Computed values

yttrium cobalt silicide (YCoSi3) (space group Cmcm)
functional: r2SCAN meta-GGA
magnetic moment: 0.0 Bohr magnetons per atom

samarium cobalt chromium oxide (Sm2CoCrO6) (space group P21/m)
functional: r2SCAN meta-GGA
remark: 4f moments left out
magnetic moment: 0.0 Bohr magnetons per atom

magnesium lead arsenide (Mg2PbAs2) (space group P-3m1)
functional: r2SCAN+rVV10
magnetic moment: 0.0 Bohr magnetons per atom

Lu2O2S (space group P-3m1)
functional: HSE06 hybrid DFT
magnetic moment: 0.0 Bohr magnetons per atom

silver chromium selenide (AgCrSe2) (space group Fd-3m)
functional: r2SCAN meta-GGA
magnetic moment: 0.8 Bohr magnetons per atom
experiment: AgCrSe2 (hexagonal delafossite-type, polar R3m): saturation moment per atom = 0.7 μB (single crystal, in a saturating field, pulsed-field magnetization)

cerium cobalt boride (CeCo4B) (space group P6/mmm)
functional: r2SCAN meta-GGA
magnetic moment: 0.5 Bohr magnetons per atom
experiment: saturation moment per atom = 0.298 μB (CeCo4B type)

rhenium aluminum silicide (ReAlSi) (space group Fdd2)
functional: DFT (PBE)
magnetic moment: 0.0 Bohr magnetons per atom

Fe(OH)2F (space group P1)
functional: r2SCAN meta-GGA
magnetic moment: 0.0 Bohr magnetons per atom

ZrBrCl (space group P-3m1)
functional: r2SCAN+rVV10
magnetic moment: 0.0 Bohr magnetons per atom

chalcopyrite ZnSnP2 (space group I-42d)
functional: HSEsol
magnetic moment: 0.0 Bohr magnetons per atom

K2PbO3 (space group Cmc21)
functional: HSE06+D3
magnetic moment: 0.0 Bohr magnetons per atom

TlSe-type TlInTe2
functional: DFT (PBE)
magnetic moment: 0.0 Bohr magnetons per atom

Na2CdSbS4 (space group P-4)
functional: r2SCAN meta-GGA
magnetic moment: 0.0 Bohr magnetons per atom

intermetallic Mn3Zn (space group Cmcm)
functional: r2SCAN meta-GGA
magnetic moment: 0.9 Bohr magnetons per atom

SbPO4 (space group I41)
functional: r2SCAN+D4
magnetic moment: 0.0 Bohr magnetons per atom

potassium tin bromide (KSnBr3) (space group R3c)
functional: r2SCAN+rVV10
magnetic moment: 0.0 Bohr magnetons per atom

magnesium iridium germanide (MgIrGe) (space group Pnma)
functional: r2SCAN meta-GGA
magnetic moment: 0.0 Bohr magnetons per atom

CsPaSe3 (space group R-3m)
functional: r2SCAN+rVV10
magnetic moment: 0.0 Bohr magnetons per atom

MnGe2 (space group I4/mcm)
functional: r2SCAN meta-GGA
magnetic moment: 0.0 Bohr magnetons per atom

LaEuO2I2 (space group P4mm)
functional: r2SCAN meta-GGA
remark: the magnetic order is undecided
magnetic moment: 1.0 Bohr magnetons per atom

1T-SiTe2 (space group P-3m1)
functional: r2SCAN+D4
magnetic moment: 0.0 Bohr magnetons per atom

intermetallic Li3Bi (space group Pm-3n)
functional: DFT (PBE)
magnetic moment: 0.0 Bohr magnetons per atom

barium beryllium nitride (BaBe2N2) (space group I4/mcm)
functional: r2SCAN meta-GGA
magnetic moment: 0.0 Bohr magnetons per atom

intermetallic LaGd2Au2In (space group P-3m1)
functional: r2SCAN meta-GGA
magnetic moment: 0.0 Bohr magnetons per atom

CsMn2Sb2 (space group I4/mmm)
functional: DFT (PBE)
magnetic moment: 0.0 Bohr magnetons per atom

vanadium oxide (V3O4) (space group Cmmm)
functional: r2SCAN+U
remark: the magnetic order is undecided
magnetic moment: 0.0 Bohr magnetons per atom

As2S (space group C2/c)
functional: r2SCAN meta-GGA
magnetic moment: 0.0 Bohr magnetons per atom

dysprosium tungsten osmium boride (Dy2WOsB4) (space group Pmn21)
functional: DFT (PBE)
remark: 4f moments left out
magnetic moment: 0.0 Bohr magnetons per atom

ThBC (space group Cmcm)
functional: rev-vdW-DF2
magnetic moment: 0.0 Bohr magnetons per atom

SrLaFe2O6 (space group R-3)
functional: r2SCAN meta-GGA
magnetic moment: 0.4 Bohr magnetons per atom

KCu2Te2 (space group I4/mmm)
functional: r2SCAN+rVV10
magnetic moment: 0.0 Bohr magnetons per atom

BaPd2Bi2 (space group P21/m)
functional: r2SCAN meta-GGA
magnetic moment: 0.0 Bohr magnetons per atom